HSE predicts that AlSm2S (Cmcm) (remark: 4f levels left out) has a calculated band gap of 0.00 eV. DD-r2SCANH with spin-orbit coupling gives PbNb2O6 (C2/c) a calculated band gap of 4.34 eV. r²SCAN predicts that MnCo5Ga6 (P4/mmm) has a calculated band gap of 0.00 eV. HSE predicts that GaInN2 (I-42d) has a calculated band gap of 1.50 eV. As measured, In0.5Ga0.5N (alloy, wurtzite, P63mc) has a band gap of 1.75 eV (film, 295 K, optical absorption). r2SCAN+rVV10 predicts that Ga2GeS (I-42d) has a calculated band gap of 1.25 eV. HSE06+D3 gives Cu2MgSiSe2S2 (Pmn21) a calculated band gap of 2.62 eV. vdW-DF-cx predicts that Cd3Se2S (Cc) has a calculated band gap of 0.63 eV. DD-r2SCANH with spin-orbit coupling gives NbLiCs2S4 (Fddd) a calculated band gap of 4.44 eV. r2SCAN+rVV10 predicts that BiRhCa (Pnma) has a calculated band gap of 0.00 eV. HSE gives Sn6SiO8 (P63mc) a calculated band gap of 2.54 eV. HSE gives ScY5N6 (C2/m) a calculated band gap of 1.05 eV. HSE predicts that In2Si2O7 (P21/c) has a calculated band gap of 4.66 eV.